Simulation summary

formula  symmetry  case  theory  remark  result  measured
trigonal TaTiMoAl8Ni  P3m1, no. 156  -  PBEsol+DMFT  -  largest lasting moment of a d shell in the paramagnet 0.137 μB; largest instantaneous moment of a d shell 1.795 μB; mass enhancement of the quasiparticles 1.093  -
Co6SiGe3  Cm  -  PBEsol  -  volume 12.1 Å³ per atom  -
orthorhombic HfTa2NbC4  Pmm2, no. 25  Ti on the Ta site (site 2 of 2), site fraction 1/8  HSE12  -  density of states within about 0.4 eV of the Fermi level 0.249 states/eV per atom  -
monoclinic MgIrP  P21/c, no. 14  -  LDA  -  density of states within about 0.4 eV of the Fermi level 0.223 states/eV per atom  -
tetragonal ordered In0.5Ga0.5Bi  I-42d, no. 122  -  r2SCAN  -  lattice constant a 6.564 Å; lattice constant c 13.05 Å; density 7.116 g/cm³; mean distance to the nearest neighbour 2.798 Å; shortest distance between two atoms 2.757 Å  -
tetragonal Sn2HgS3(100) surface  I4/mmm, no. 139  slab thickness = 3.9 Å  HSE03+SOC  -  computed smallest direct gap 2.119 eV  -
hexagonal CaZnSn(10-10) surface  P63mc, no. 186  slab thickness = 16.0 Å  HSE06  -  computed band gap 0.00 eV  -
orthorhombic SrAl  Cmcm, no. 63  neutral C interstitial defect, in the aluminum-rich limit, using a cell of 32 atoms  HSE06  doubtful: it includes the strain energy of another functional's geometry  formation energy 1.09 eV  -
tetragonal Mg2CdZn2S5(100) surface  I-4m2, no. 119  slab thickness = 5.9 Å  MACE-MPA-0 (machine-learned potential)  -  surface energy 0.50 J/m²  -
tetragonal LuMn2Ge2  I4/mmm, no. 139  -  PBEsol  -  density of states within about 0.2 eV of the Fermi level 0.547 states/eV per atom; spin polarisation near the Fermi level -21.62 %; largest spin moment on one atom 1.980 μB  ordered moment = 2.32 μB (polycrystal, for Mn, 2 K, neutron powder diffraction)
rhombohedral AuBi2Sb(10-10) surface  R-3m, no. 166  slab thickness = 7.4 Å  PBEsol  -  density of states within about 0.2 eV of the Fermi level 0.308 states/eV per atom  -
hexagonal pentaniobium trisilicide  P63/mcm, no. 193  Cu on the Si site, site fraction 1/12  HSE06  doubtful: the average over energy may be far from the value at the Fermi level itself, and can even change the other way  density of states within about 0.4 eV of the Fermi level 0.461 states/eV per atom  -
RuNi4Al5  C2/m  -  r2SCAN+rVV10  doubtful: it includes the strain energy of another functional's geometry  formation energy -0.68 eV per atom  -
SrCuBi  R3m  (11-20) surface, 9.1 Å film  r2SCAN+SOC  doubtful: it includes the strain energy of another functional's geometry  surface energy 0.68 J/m²  -
monoclinic Mg2VBr6  C2/m, no. 12  2D form, 1L  HSE06+D3(BJ)  -  ionization energy 6.52 eV  -
hexagonal ZrSeTe  P63mc, no. 186  -  optB86b-vdW  doubtful: it includes the strain energy of another functional's geometry  formation energy -1.12 eV per atom  -